First-principles data

| Compound | Symmetry | Theory | Remark | Net moment [μB per atom] | experimental value |
|---|---|---|---|---|---|
| magnetite (Fe3O4) | Fd-3m | HSEsol | - | 0.57 | saturation moment per atom 0.586 μB (approximate) |
| LuCo3 | R-3m | BLYP | - | 0.91 | - |
| V | Im-3m | vdW-DF2 | - | 0.00 | - |
| hexagonal nickel sulphide | - | vdW-DF2 | in its own antiferromagnetic order | 0.00 | - |
| FeLa<sub>4</sub>Sb<sub>2</sub>S<sub>10</sub> | Pbcm | HSE06+D3 | in its own antiferromagnetic order | 0.00 | - |
| rock-salt VN | Fm-3m | rVV10 | in its own antiferromagnetic order | 0.00 | - |
| Fe2Ge3 | P-4c2 | optB88-vdW | - | 0.00 | - |
| BaMn2P2 | I4/mmm | HSEsol | in its own antiferromagnetic order | 0.00 | - |
| alpha-diiron trioxide | - | AM05 | in its own antiferromagnetic order | 0.00 | saturation moment per atom 0.002 μB (α (hematite), in a saturating field, along perpendicular to [111], weak ferromagnetic moment of canted antiferromagnet) |
| orthorhombic perovskite sodium trifluoromanganate | - | r2SCAN+rVV10 | in its own antiferromagnetic order | 0.00 | - |
| V<sub>2</sub>NaO<sub>4</sub> | C2/c | revPBE | - | 0.43 | - |
| hexagonal dipalladium silicide | - | BEEF-vdW | - | 0.00 | - |
| mullite-type Mn<sub>2</sub>BiO<sub>5</sub> | - | PBE | in its own antiferromagnetic order | 0.00 | - |
| Li3NiCoMnO6 | C2 | LAK | - | 0.08 | - |
| FeSi-type chromium monosilicide | - | r2SCAN+rVV10 | - | 0.30 | - |
| GdAl2 | Fd-3m | PBE | - | 2.47 | saturation moment per atom 2.37 μB (printed per Gd atom) |
| monoclinic purple tungsten oxide | - | optB88-vdW | - | 0.00 | - |
| FeB-type lanthanum monosilicide | - | HSE06 | - | 0.00 | - |
| CoZr<sub>2</sub> | I4/mcm | PBEsol | - | 0.00 | - |
| Th<sub>3</sub>Si<sub>2</sub> | P4/mbm | r2SCAN0 | - | 0.00 | - |
| cubanite (Fe<sub>2</sub>CuS<sub>3</sub>) | Pnma | LAK | in its own antiferromagnetic order | 0.00 | - |
| LuFe2O4 | R-3m | optB88-vdW | in its own antiferromagnetic order | 0.00 | saturation moment per atom 0.4143 μB (charge-ordered layered rhombohedral-derived, magnetisation) |
| YbKSiS<sub>4</sub> | P2<sub>1</sub> | r2SCAN+rVV10 | in its own antiferromagnetic order | 0.00 | - |
| hcp Gd | P63/mmc | r2SCAN+D3 | - | 7.93 | saturation moment per atom 7.63 μB (hcp) |
| hexagonal InSc<sub>3</sub> | P6<sub>3</sub>/mmc | vdW-DF3-opt2 | - | 0.33 | saturation moment per atom 0.0413 μB |
| Nd3Te4 | I-43d | r2SCANh | 4f moments left out | 0.05 | - |
| W<sub>2</sub>BiEuO<sub>9</sub> | Pnma | PBE+U | - | 0.46 | - |
| USi2 | I41/amd | PBE | in its own antiferromagnetic order | 0.00 | - |
| L12 IrMn<sub>3</sub> | - | BEEF-vdW | - | 0.44 | - |
| scacchite (MnCl2) | R-3m | BEEF-vdW | in its own antiferromagnetic order | 0.00 | - |
| Nb<sub>4</sub>GaS<sub>8</sub> | F-43m | r2SCAN-L | - | 0.04 | - |
| monoclinic copper difluoride | - | vdW-DF-cx | in its own antiferromagnetic order | 0.00 | - |